DFT results

| compound | space group | case | method | result | measured |
|---|---|---|---|---|---|
| alpha-GeTe | R3m | biaxial ε∥ = +0.75%, (0001) plane | DFT (PBEsol) | elastic tensor component C33 55.89 GPa; elastic tensor component C44 35.84 GPa; energy difference ΔE with respect to the unstrained lattice 0.912 meV per atom; ⟨σ∥⟩ (tension positive) 0.740 GPa; isotropic Poisson ratio (VRH) 0.206; polycrystalline longitudinal sound velocity 3.656 km s⁻¹ | unstrained GeTe (R3m): Poisson's ratio 0.27 (resonant ultrasound spectroscopy at room temperature), longitudinal speed of sound 3.3 km/s (polycrystal, resonant ultrasound spectroscopy) |
| face-centered cubic Ir | - | biaxially strained by +3% in the (001) plane, cell otherwise fixed | optB88-vdW | in-plane ρ0 × λ (⊥ c) 3.748 10⁻¹⁶ Ω m²; (ρλ)_c 4.009 10⁻¹⁶ Ω m²; energy difference ΔE with respect to the unstrained lattice 57.33 meV per atom; ⟨σ∥⟩ (tension positive) 19.28 GPa | - |
| zinc-blende CdTe | F-43m | [001] axis strained uniaxially by +3% | DFT (PBE) | hole effective mass (harmonic mean over directions) 0.126 mₑ; energy difference ΔE with respect to the unstrained lattice 2.368 meV per atom; σ_uniaxial (tensile > 0) 0.734 GPa | unstrained CdTe (zincblende, F-43m): hole mass 0.66 m_e |
| InLiSe2 | R-3m | - | DFT (PBE) | mean atomic volume 22.1 Å^3/atom | - |